Experimentally, NaAlSi (P4/nmm) has a volume of 21.03 Å³/atom (diffraction). According to DFT (PBEsol), NaAlSi [F-43m] has a volume of 20.3 Å³/atom.

At the PET-OMAD-S (machine-learned potential) level, LiLa₃ [Pm3̄m] shows a volume of 30.8 Å³/atom.

At the r2SCAN+D3(BJ) level, ordered Cd₀.₅Mg₀.₅S [P3m1] shows a volume of 23.6 Å³/atom.

When unstrained LaAl2Ge2 (P-3m1) is measured, the volume is 22.43 Å³/atom (diffraction). At the AM05 level, LaAl₂Ge₂ [P3̄m1] (+1% strain applied along the [0001] axis) shows a volume of 22.0 Å³/atom.